According to r2SCAN+U, Al1 As1 Ni1 O5 (Pnma, No. 62) has a net magnetic moment of 0.00 μB/atom.
At the DFT-r2SCAN level, Al3 Pd1 Ta2 (P6_3/mmc, No. 194) shows a net magnetic moment of 0.00 μB/atom.
According to DFT-r2SCAN, C15 ScFe2 has a net magnetic moment of 1.11 μB/atom. In the lab, ScFe2 (P63/mmc) shows a saturation moment per atom of 0.7733 μB (powder, 4 K, magnetometry).
At the DFT-r2SCAN level, Cd1 Cu2 S4 Si1 (Pmn2_1, No. 31) shows a net magnetic moment of 0.00 μB/atom.